Computed values

TaVC [P-3m1] was studied in GGA-PBEsol, where its ΔHf equals -0.5 eV atom⁻¹.
Within GGA-PBE, TiSiO4 [F-43m] is found to have a bulk modulus K of 111 GPa.
Within SevenNet-l3i5+D3(BJ) (machine-learned potential), monoclinic BrCs3I2 [C2/m] is found to have a V/N of 45 Å³ per atom.
trigonal ordered Ga0.5Al0.5P [P3m1] was studied in r2SCAN+SOC, where its ΔHf equals -0.6 eV atom⁻¹.
Within r²SCAN, tetragonal BiInS4Zn [I-4] (at 0.5 GPa) is found to have a calculated smallest direct gap of 2.208 eV.
Within GGA-PBEsol, trigonal Al4In4N12ScY3 [P3m1] is found to have a ΔHf of -0.9 eV atom⁻¹.
Within GGA-PBE, tetragonal O6SrTi2Zr [P4/mmm] is found to have an electronic DOS in a window of about ±0.2 eV centered on the Fermi energy of 0.479 states/eV per atom.
cubic AlCu [Pm-3m] was studied in GGA-PBEsol, where its ρ equals 5.791 g/cc, its mean nearest-neighbour distance equals 2.564 Å, its unit cell dimension a equals 2.961 Å and its Cu-site bond length averaged over the 8 nearest neighbours equals 2.564 Å. Measurements on AlCu (body-centered orthorhombic) find a density of 5.13 g/cm³.
calcite-type BInO3 was studied in SevenNet-l3i5 (machine-learned potential), where its V/N equals 11 Å³ per atom. Experiment gives it a volume of 10.36 Å³/atom (296 K, diffraction).
monoclinic S5SeSn3 [Cm] was studied in PBE+D3(BJ) (remark: doubtful), where its direction-averaged hole mass mh (harmonic mean) equals 0.812 mₑ.
orthorhombic ordered MnP0.5As0.5 [Pmn21] was studied in GGA-PBEsol, where its ΔHf equals -0.5 eV atom⁻¹.
Within GGA-PBEsol, orthorhombic Br4CoCr [Cmmm] (at 4 GPa) is found to have a near-EF spin polarization of 99.86 % and a largest single-site spin moment (m_max) of 2.938 Bohr magnetons.
Al2O4Zn spinel [Fd-3m] was studied in LDA, where its ΔHf equals -3.0 eV atom⁻¹. As measured, it has a formation enthalpy of -2071.1 kJ/mol (cubic, 298 K).
tetragonal Al5CoTaTi [P4/mmm] was studied in GGA-PBE, where its elastic constant C33 equals 222.8 GPa, its elastic constant C44 equals 93.27 GPa, its Poisson's ratio (Hill) equals 0.247, its longitudinal wave speed cL in a polycrystal equals 6.377 km s⁻¹, its isotropic aggregate VS equals 3.698 km s⁻¹ and its Debye temperature from elastic constants equals 493.1 K.
Within HSE, a two-dimensional crystal of InSbTe3 (remark: doubtful) is found to have an electron affinity χ of 4.4 eV.
Within PBE0, SiO2 [C2] (-2% uniaxial strain along [010]) is found to have a calculated smallest direct gap of 8.320 eV. Experiment gives unstrained SiO2 (P42/mnm) an optical gap of 8.75 eV (single crystal, 290 K, optical absorption threshold).